With r2SCAN meta-GGA, we obtain for rhombohedral scandium aluminate (ScAlO3) (R3c, No. 161) a lattice constant a of 5.076 Å and a c-axis lattice parameter of 13.14 Å.
With DFT (PBE), we obtain for tetragonal YInN2 (P4/nmm, No. 129) a lattice constant a of 3.443 Å, a c-axis lattice parameter of 9.420 Å, a mass density of 6.893 g cm⁻³, an average nearest-neighbor distance ⟨d_NN⟩ of 2.308 Å and a minimum interatomic distance of 2.247 Å.
With DFT (PBEsol), we obtain for Si substituting for Ga in GaAlS3 (R-3) (25% Si) a lattice constant a of 6.052 Å, a c-axis lattice parameter of 16.46 Å, an average bond length at the dopant site (6 nearest neighbors) of 2.408 Å and a volumetric strain based on volume per atom of -0.562 %.
Calculations on Hf2SnSiO8 (I-4m2) with DFT (PBE) yield a lattice constant a of 6.747 Å, a c-axis lattice parameter of 6.417 Å, a mass density of 7.183 g cm⁻³, an average nearest-neighbor distance ⟨d_NN⟩ of 1.852 Å and an average distance from Si to its 4 nearest neighbors of 1.659 Å.
Calculations on gray As (R-3m) with PBE+D3(BJ) yield a lattice constant a of 3.787 Å, a c-axis lattice parameter of 10.14 Å, a mass density of 5.926 g cm⁻³, an average nearest-neighbor distance ⟨d_NN⟩ of 2.538 Å and an average distance from As to its 3 nearest neighbors of 2.538 Å. In the lab, it shows a = 3.76, c = 10.457 Å (78 K, diffraction) and a density of 5.73 g/cm³ (gray arsenic (α)).
Calculations on the point defect Mn_Mg (site 1 of 2) in monoclinic MgZnO2 (Cm, No. 8) (1 in 9) with r2SCAN meta-GGA yield a lattice constant a of 5.644 Å, a lattice parameter b of 9.776 Å, a c-axis lattice parameter of 5.178 Å, an average bond length at the dopant site (4 nearest neighbors) of 2.041 Å and a volumetric strain based on volume per atom of 0.719 %.
Calculations on the point defect As_S (site 3 of 3) in trigonal HfZrS3Te (P3m1, No. 156) (8.33% As) with PBE+D3(BJ) yield a lattice constant a of 3.668 Å, a c-axis lattice parameter of 11.85 Å, an average bond length at the dopant site (3 nearest neighbors) of 2.676 Å and a volumetric strain based on volume per atom of -1.170 %.
Calculations on rhombohedral Al2PSb (R3m, No. 160) with DFT (PBEsol) yield a lattice constant a of 4.106 Å, a c-axis lattice parameter of 20.24 Å, a mass density of 3.484 g cm⁻³, an average nearest-neighbor distance ⟨d_NN⟩ of 2.450 Å and an average distance from P to its 4 nearest neighbors of 2.441 Å.
With DFT (PBE), we obtain for hexagonal TiCoSi (P-62m, No. 189) a lattice constant a of 6.024 Å and a c-axis lattice parameter of 3.713 Å.
Calculations on the point defect Co_Ni in cubic nickel ditelluride (NiTe2) (Pa-3, No. 205) (1 in 8) with r2SCAN meta-GGA yield a lattice constant a of 6.374 Å, an average bond length at the dopant site (6 nearest neighbors) of 2.582 Å and a volumetric strain based on volume per atom of -0.533 %.
With DFT (PBE), we obtain for Se substituting for Cl (next to 1 Ag and 5 Li) in Li4AgCl5 (I4/mmm) (20% Se) a lattice constant a of 3.490 Å, a c-axis lattice parameter of 32.30 Å, an average bond length at the dopant site (6 nearest neighbors) of 2.799 Å and a volumetric strain based on volume per atom of 5.702 %.
With DFT (PBE), we obtain for orthorhombic aluminum oxide (Al2O3) (Pnnm, No. 58) a lattice constant a of 4.709 Å, a lattice parameter b of 9.708 Å, a c-axis lattice parameter of 3.024 Å, a mass density of 2.449 g cm⁻³, an average nearest-neighbor distance ⟨d_NN⟩ of 1.736 Å and a minimum interatomic distance of 1.686 Å. As measured, Al2O3 (phase not stated) has a density of 3.95 g/cm³ (fiber).
With DFT (PBEsol), we obtain for Pt3Pd2 (C2/m) a lattice constant a of 8.687 Å, a lattice parameter b of 3.895 Å, a c-axis lattice parameter of 6.151 Å, a mass density of 17.94 g cm⁻³, an average nearest-neighbor distance ⟨d_NN⟩ of 2.740 Å and an interaxial angle β in the conventional cell of 134.8 °.
Calculations on the point defect S_P (next to 2 Al and 2 Ga) in monoclinic Ga4Al4P3As5 (Pm, No. 6) (1 in 6) with DFT (PBEsol) yield a lattice constant a of 6.848 Å, a lattice parameter b of 3.964 Å, a c-axis lattice parameter of 12.90 Å, an average bond length at the dopant site (4 nearest neighbors) of 2.449 Å and a volumetric strain based on volume per atom of 0.458 %.
Calculations on trigonal AuCdSn2 (P-3m1, No. 164) with DFT (PBEsol) yield a lattice constant a of 4.488 Å and a c-axis lattice parameter of 5.603 Å.
With DFT (PBE), we obtain for the point defect Cr_Mo (site 2 of 2) in tetragonal Mo3Fe3Al2C2 (P-4m2, No. 115) (16.7% Cr) a lattice constant a of 3.956 Å, a c-axis lattice parameter of 7.918 Å, an average bond length at the dopant site (2 nearest neighbors) of 1.874 Å and a volumetric strain based on volume per atom of -2.244 %.
Calculations on Cr3Si-type triniobium aluminide with DFT (PBEsol) yield a lattice constant a of 5.140 Å. Measurements on it find a = 5.187 Å (A15, pressed powder fired in helium).
With r2SCAN meta-GGA, we obtain for monoclinic HfZrTiN3 (C2, No. 5) a lattice constant a of 5.469 Å, a lattice parameter b of 9.477 Å and a c-axis lattice parameter of 3.161 Å.
Calculations on the point defect Ga_Ge (site 1 of 2) in tetragonal Ge5SiN8 (I-4, No. 82) (1 in 10) with DFT (PBEsol) yield a lattice constant a of 6.796 Å, a c-axis lattice parameter of 6.714 Å, an average bond length at the dopant site (4 nearest neighbors) of 1.907 Å and a volumetric strain based on volume per atom of 0.818 %.
With DFT-LDA, we obtain for CoCu (P-6m2) a lattice constant a of 2.429 Å, a c-axis lattice parameter of 4.113 Å, a mass density of 9.675 g cm⁻³, an average nearest-neighbor distance ⟨d_NN⟩ of 2.429 Å and an average distance from Cu to its 12 nearest neighbors of 2.459 Å.
Calculations on the point defect Zn_Al (4-fold site) in a sheet of CuAl2S4 (1 in 8) with DFT (PBEsol) yield a lattice constant a of 3.533 Å, a thickness t measured between outermost atomic centres of 9.129 Å, an average bond length at the dopant site (4 nearest neighbors) of 2.290 Å and a change in the in-plane area per atom of -0.592 %.
With DFT (PBE), we obtain for the point defect Ge_Ga in tetragonal PtGa2 (I4/mmm, No. 139) (under -0.8% of biaxial strain in the (001) plane, 1 in 16) a lattice constant a of 4.215 Å, a c-axis lattice parameter of 6.116 Å, an average bond length at the dopant site (4 nearest neighbors) of 2.592 Å and a volumetric strain based on volume per atom of 0.443 %.
Calculations on trigonal InGa5As2Sb4 (P3m1, No. 156) with r2SCAN meta-GGA yield a lattice constant a of 4.285 Å and a c-axis lattice parameter of 20.98 Å.
With DFT (PBEsol), we obtain for TiTaAl4 (Amm2) a lattice constant a of 3.969 Å, a lattice parameter b of 3.897 Å and a c-axis lattice parameter of 12.16 Å.